DFT results

Compound	Space group	System	Method	Remark	Result	measured
VNbN$_{2}$	P-6m2	-	GGA-PBE	-	DOS near E$_{F}$ (about ±0.4 eV) 0.178 states/eV per atom; energy relative to the Pmm2 ordering 0.107 meV atom⁻¹	-
GeSb$_{2}$Se$_{2}$Te$_{2}$	R-3m	at 2 GPa	GGA-PBEsol	-	volume 25.2 A^3/atom	-
cubic TiO$_{2}$	Fm-3m	-	GGA-PBE	-	orientationally averaged effective hole mass (harmonic average) 0.576 m_e	TiO2 (anatase, I41/amd): hole mass 0.8 m_e
ZrSeTe	-	two-dimensional (2D) nanosheet	GGA-PBE	-	DOS near E$_{F}$ (about ±0.2 eV) 0.217 states/eV per atom	-
IrMnNaO$_{4}$	P4$_{3}$22	-	r²SCAN	-	net magnetization 0.43 Bohr magnetons per atom	-
Sb$_{4}$S$_{3}$Te$_{3}$	C2/m	-	PET-OMat-S+D3(BJ) (machine-learned potential)	-	K$_{0}$ 32 GPa	-
Al$_{2}$NiLi	Fm-3m	-	GGA-PBEsol	without LO-TO splitting	ω$_{max}$(Γ) 488 cm^-1	-
Sc2GaAl3N6	Cm	-	GGA-PBEsol	-	lattice parameter a 11.66 Å; b-axis lattice constant 3.254 Å; c-axis lattice parameter 7.646 Å; mass density 3.809 g/cm3; mean NN distance 1.923 Å; angle between the a and c axes of the conventional cell 102.8 degrees	-
ZrHfSi$_{2}$O$_{8}$	C222	+1% uniaxial strain along [100]	PET-OMAD-S (machine-learned potential)	-	volume 11.3 A^3/atom	-
Ca$_{2}$Na$_{4}$CS$_{2}$	P4/mmm	-	GGA-PBEsol	-	DOS near E$_{F}$ (about ±0.2 eV) 0.974 states/eV per atom	-
Be3VO4	Pm-3m	-	revPBE	-	net magnetization 0.00 Bohr magnetons per atom	-
HfSi3CGe3	Pmm2	-3% biaxial strain in the (100) plane, other dimensions held	GGA-PBEsol	-	elastic strain energy 24.86 meV atom⁻¹; ⟨σ$_{∥}$⟩ (tension positive) -7.237 GPa	-
rock-salt PbTe	Fm-3m	-	GGA-PBEsol	-	volume 33.4 A^3/atom	volume 33.60 Å³/atom (diffraction)
PbVPCl	-	two-dimensional (2D) nanosheet	GGA-PBE	-	mean NN distance 2.481 Å; thickness between the outermost atoms 5.737 Å; lattice parameter a 3.260 Å; mean V-site bond distance (CN = 6) 2.410 Å	-
bismuth iron aluminum oxide (Bi₂FeAlO₆)	No. 12	at 2 GPa	GGA-PBEsol	-	DOS near E$_{F}$ (about ±0.2 eV) 0.286 states/eV per atom; spin polarisation near the Fermi level -59.89 %	-
HfTaCSi	R3m	-	PET-OMat-S (machine-learned potential)	-	frequency of the lowest Γ-point optical mode (negative values denote imaginary frequencies) 112.2 cm^-1	-